DFT results

TiCl3 (titanium(III) chloride) [P31] was studied in r²SCAN+U+rVV10, where its volume equals 24.2 Å³ per atom. As measured, TiCl3 (R-3) has a volume of 24.04 Å³/atom (diffraction).
Rb3Sc3SnSe8 [R-3m] was studied in r²SCAN+rVV10, where its volume equals 28.7 Å³ per atom.
Y5Ni3 [P63/mcm] was studied in DFT (r2SCAN), where its volume equals 22.6 Å³ per atom.
MgZr2C [P63/mmc] was studied in DFT (r2SCAN), where its volume equals 19.1 Å³ per atom.
Within DFT (r2SCAN), Zr5IrZn4 [P4/mmm] is found to have a volume of 18.2 Å³ per atom.
ordered Hf0.75Ti0.25Sb0.5P0.5 [P3m1] was studied in DFT (r2SCAN), where its volume equals 19.9 Å³ per atom.
Within r²SCAN+rVV10, Sr3In2As4 [Pnnm] is found to have a volume of 28.5 Å³ per atom.
Within DFT (r2SCAN), Cs2SiO2(OH)2 [P-1] is found to have a volume of 17.0 Å³ per atom.